DFT results

Calculations on the lanthanum platinum silicide LaPtSi in I4$_1$md with SCAN+rVV10 yield a DOS within ~0.2 eV of E$_F$ of 0.648 states/eV per atom.

Calculations on Ti4Pt4Pb3Si in Pmm2 with PET-OMat-S (machine-learned potential) yield a lowest optical phonon frequency at Γ (imaginary shown as negative) of 59.43 cm-1, a lattice thermal conductivity at 300 K, averaged over x, y and z of 8.791 W/(m K) and a mean phonon thermal conductivity κ$_{ph}$ at 300 K, excluding phonon-isotope scattering of 8.841 W/(m K).

Calculations on barium orthovanadate (Ba$_3$V$_2$O$_8$) in R-3m (-1.5% equibiaxial strain in (0001)) with r2SCAN+SOC yield a calculated E$_g$ (direct) of 4.383 eV. Experimentally, unstrained Ba3V2O8 (R-3m) has a band gap of 3.8 eV (powder, diffuse reflectance).

Calculations on AgAlO2 in I-42d with HSE06 (remark: doubtful: it includes the strain energy of another functional's geometry) yield an energy relative to the R-3m phase of 40.93 meV/atom.

Calculations on TaVGe2Si2 in Amm2 with AM05 yield a DOS within ~0.2 eV of E$_F$ of 0.358 states/eV per atom.

With HSE06, we obtain for the cobalt palladium silicide CoPd$_3$Si$_8$ in Cmmm (in the CoNi$_3$Si$_8$ lattice) a DOS within ~0.4 eV of E$_F$ of 0.082 states/eV per atom.

Calculations on the Co-Cu-In compound CoCu$_2$In$_2$ in P3m1 (in the CoAu$_2$In$_2$ lattice) with r2SCAN yield a magnetic moment of 0.38 μB/atom.

With r2SCAN, we obtain for fluorite ceric oxide (-2.4% equibiaxial strain in (001)) a volume per atom of 12.9 Å³ per atom. When unstrained CeO2 (Fm-3m) is measured, the volume is 13.19 Å³/atom (295 K, diffraction).

Calculations on CdSnSiO5 in C2/c with HSEsol yield a calculated E$_g$ (direct) of 4.119 eV.

Calculations on LiZnAsO$_4$ in I-4 (in the LiZnPO$_4$ lattice) with SevenNet-l3i5+D3(BJ) (machine-learned potential) yield a lowest optical phonon frequency at Γ (imaginary shown as negative) of 153.9 cm-1.

With DD-r2SCANH, we obtain for GaAl2As3 in P31m a calculated E$_g$ (direct) of 2.091 eV.

With PBEsol, we obtain for ordered Zr$_{0.5}$Ti$_{0.5}$Cl$_3$ in Fm-3m (remark: not the ground state) a DOS within ~0.4 eV of E$_F$ of 0.511 states/eV per atom, a spin polarization P close to the Fermi level of 44.09 %, an isotropic shear modulus μ (Hill approximation) of 25.53 GPa, a Hill-averaged Young's modulus of 63.35 GPa, an elastic constant C$_{11}$ of 112.9 GPa and an elastic constant C$_{12}$ of 4.66 GPa.